DFT results

HSE06 predicts that HgZn4Te5 (I-4m2) (at 4 GPa) has a softest optical mode frequency at q = 0 (negative if unstable) of 22.73 cm⁻¹. HSE06 predicts that monoclinic Cd3MgTe4 (C2/m, #12) (remark: doubtful: the cells may differ in a second way, such as a distortion that only some of them made, so their differences needn't come from the stated change) has a calculated minimum direct energy gap of 0.578 eV. OFR2 gives orthorhombic Ni2NbHf3 (Fmm2, #42) a cell volume per atom of 16.7 A^3/atom. HSE06 gives orthorhombic Ni3MnCo4B4 (Amm2, #38) a cell volume per atom of 9.0 A^3/atom. HSE06 gives RbCrS2 (R3m) (-2% biaxial strain in the (10-10) plane) (remark: without LO-TO splitting) a top zone-centre optical mode of 354 cm⁻¹. HSE06 predicts that tetragonal Zn2PdNiAs2 (P-4m2, #115) (+0.75% uniaxial strain along [100]) has a calculated E_gap of 0.00 eV. PET-OMat-S (machine-learned potential) predicts that orthorhombic Au2GeSSe2 (Cmc21, #36) (remark: doubtful: it relaxed to a cell whose proportions differ from the given one's by over 8%; without LO-TO splitting) has a top zone-centre optical mode of 360 cm⁻¹. r2SCAN predicts that tetragonal GaK4Br5 (I4, #79) (+3% biaxial strain in the (001) plane) has a relative change in the (001) interplanar spacing of -0.704 %. PBEsol gives tetragonal aluminum phosphide (AlP) (P42/mnm, #136) (+1.5% biaxial strain in the (100) plane) a calculated E_gap of 1.48 eV. Experimentally, unstrained AlP (F-43m) has a band gap of 2.45 eV (300 K, indirect absorption edge). HSE06 gives RhPtAl2 (Pmmm) a calculated E_gap of 0.00 eV. r2SCAN gives monoclinic Ga11Al (Cm, #8) an electronic DOS in a window of about ±0.4 eV centered on the Fermi energy of 0.227 states/eV per atom and a frequency of the highest optical mode at Γ in the computed cell of 371.1 cm⁻¹. PBEsol+D3(BJ) predicts that monoclinic MgCu2SiO4 (C2/m, #12) has a calculated E_gap of 1.46 eV. SCAN predicts that hexagonal Ga2PdPtTi2 (P-6m2, #187) has an electronic DOS in a window of about ±0.2 eV centered on the Fermi energy of 0.570 states/eV per atom. N12 predicts that tetragonal SnHf2 (I4/mmm, #139) (remark: without LO-TO splitting) has a top zone-centre optical mode of 157 cm⁻¹. HSEsol gives trigonal Ca2SF2 (P-3m1, #164) (+3% shear strain between [0001] and [1-100]) (remark: without LO-TO splitting) a top zone-centre optical mode of 338 cm⁻¹. MACE-MPA-0 (machine-learned potential) gives rhombohedral InSrB2O6 (R-3, #148) a cell volume per atom of 13.1 A^3/atom. PBEsol gives tetragonal GaZrSe (P4/nmm, #129) a (ρλ)_c of 30.53 10⁻¹⁶ Ω m². LDA predicts that orthorhombic Ge2AlTaO6 (Pmm2, #25) (remark: doubtful: it includes the strain energy of another functional's geometry) has a formation energy of -2.55 eV per atom. r2SCAN gives zinc-blende AlAs (F-43m) (+3% uniaxial strain along [110]) a softest optical mode frequency at q = 0 (negative if unstable) of 346.0 cm⁻¹, an average high-frequency dielectric constant of 8.308 and an orientationally averaged refractive index in the long-wavelength limit of 2.882. As measured, unstrained AlAs (F-43m) has an electronic permittivity of 8.16 (300 K) and a refractive index of 3.18 (near band-gap wavelength). MACE-MPA-0 (machine-learned potential) predicts that orthorhombic thallium(I) orthovanadate (Tl3VO4) (Imm2, #44) (-1.5% uniaxial strain along [100]) has an energy difference ΔE with respect to the unstrained lattice of 0.615 meV atom⁻¹ and a stress along the uniaxial loading direction (positive for tension) of -0.590 GPa. PBEsol+D3 predicts that Ga4NP2Sb (P-4m2) has an electronic DOS in a window of about ±0.2 eV centered on the Fermi energy of 0.097 states/eV per atom. HSE06 predicts that orthorhombic Al4GaN5 (Imm2, #44) (-0.5% uniaxial strain along [100]) has a calculated E_gap of 4.36 eV. PET-MAD-S 1.6 (machine-learned potential) gives orthorhombic CsPH2 (Imm2, #44) a formation energy of -0.36 eV per atom. LDA predicts that cubic Sc6Ca4O13 (I-43m, #217) (remark: doubtful) has a hole eff. mass (directional harmonic avg.) of 6.008 m_0. PET-OMat-S (machine-learned potential) predicts that MgMoNi2C (P4/mmm) (on the lattice of MgFeNi2C) has a softest optical mode frequency at q = 0 (negative if unstable) of -213.0 cm⁻¹. LDA gives MgSc2Te4 (R-3m) (remark: doubtful: it includes the strain energy of another functional's geometry) a formation energy of -1.08 eV per atom. HSE06 gives orthorhombic MoW4Ta3 (Pmm2, #25) (remark: doubtful: it includes the strain energy of another functional's geometry) a formation energy of 0.09 eV per atom. LDA predicts that trigonal Rh2MgYGe2 (P-3m1, #164) has a formation energy of -0.82 eV per atom. rVV10 predicts that tetragonal Mg2STe (I-42d, #122) (at 2 GPa) has a calculated minimum direct energy gap of 2.520 eV. PBEsol predicts that YPt2Ag (I4/mmm) has a (ρλ)_avg over directions of 15.62 10⁻¹⁶ Ω m², a basal-plane ρλ of 15.73 10⁻¹⁶ Ω m², a (ρλ)_c of 15.42 10⁻¹⁶ Ω m², a ν_VRH of 0.325, an aggregate compressional wave velocity V_P of 4.123 km/s and a speed of sound (shear waves, polycrystal) of 2.101 km/s. HSE06 gives monoclinic ZnAg2SiS4 (Pc, #7) (-1% uniaxial strain along [001]) (remark: without LO-TO splitting) a top zone-centre optical mode of 528 cm⁻¹. HSE06+D3 gives AgInP2Se5S (P1) a softest optical mode frequency at q = 0 (negative if unstable) of 13.35 cm⁻¹.